Calculated properties

Formula & Space group & System & Method & Remark & Result & experiment \\
\hline
BiSeI & Pnma & - & PET-OMAD-S (machine-learned potential) & - & volume 32.0 Å³ per atom & volume = 32.34 Å³/atom (293 K, diffraction) \\
Ga2Al2SnO8 & C2/m & - & PBEsol & - & calculated widest gap near the Fermi level 2.456 eV; calculated gap between filled and empty levels 2.456 eV & - \\
Cd2TeSe & P4/mmm & - & PET-OMat-S (machine-learned potential) & - & energy of mixing from CdTe and CdSe in the Fm-3m structure 32.82 meV/atom & - \\
AlBSb2 & R3m & - & r²SCAN & - & density of states within about 0.4 eV of the Fermi level 0.046 states/eV per atom & - \\
HfW2Ti5C8 & C2/m & - & PBE & - & density of states within about 0.4 eV of the Fermi level 0.279 states/eV per atom & - \\
CdZnSe2 (010) & Pmc21 & 7.2-Å-thick slab & PBEsol+U & - & ionization potential 5.78 eV & - \\
CoNi4AlSi4 & Cmmm & - & PBEsol & - & density 6.551 g/cm³; mean distance to the nearest neighbour 2.370 Å; lattice constant a 3.988 Å; lattice constant b 19.83 Å; lattice constant c 2.776 Å; mean distance from Al to its 8 nearest neighbours 2.480 Å & - \\
TaMoSe2Te2 & P3m1 & Br-for-Te substitution (next to 3 Ta), 1 in every 8 substituted & PET-OMAD-S (machine-learned potential) & doubtful: it includes the strain energy of another functional's geometry & substitution energy -0.94 eV & - \\